Simulation summary

We ran PBE on RhCu3 (Cmmm) and found that its volume is 13 Å³/atom.
We ran PET-OMat-S (machine-learned potential) on Ag2Cu3NiSn2 (Pm) (ε_biax = -2.4% in the (001) plane) and found that its volume is 16 Å³/atom.
When CsKMnF4 (I4mm) is calculated with CHGNet 0.3.0+D3(BJ) (machine-learned potential), the volume is 18 Å³/atom.
We ran PET-OMat-S (machine-learned potential) on HfTiVN3 (P3m1) (ε_biax = -1.6% in the (10-10) plane) and found that its volume is 10 Å³/atom.
When Fe2Mo (P63/mmc) is calculated with PET-OMat-S (machine-learned potential), the volume is 12 Å³/atom.
We ran PBE+U on K2NiCrF7 (Imma) and found that its volume is 15 Å³/atom.
We ran r2SCAN+rVV10 on Ge2BiSb3Te8 (Pm) and found that its volume is 31 Å³/atom.
We ran PBE on TiNbVN3 (Imm2) and found that its volume is 10 Å³/atom.
When SbCoS3 (P4mm) is calculated with PET-MAD-S 1.6 (machine-learned potential), the volume is 19 Å³/atom.
We ran PET-OMat-S (machine-learned potential) on hcp Y (P6_3/mmc) and found that its volume is 33 Å³/atom. In experiments on Y (P63/mmc), the volume is 33.79 Å³/atom (diffraction).
When Li7AgO4 (P-43m) is calculated with MACE-MPA-0 (machine-learned potential), the volume is 10 Å³/atom.
When Rh6PbGe (P-6m2) (ε_biax = +1.2% in the (0001) plane) is calculated with SevenNet-0 (machine-learned potential), the volume is 16 Å³/atom.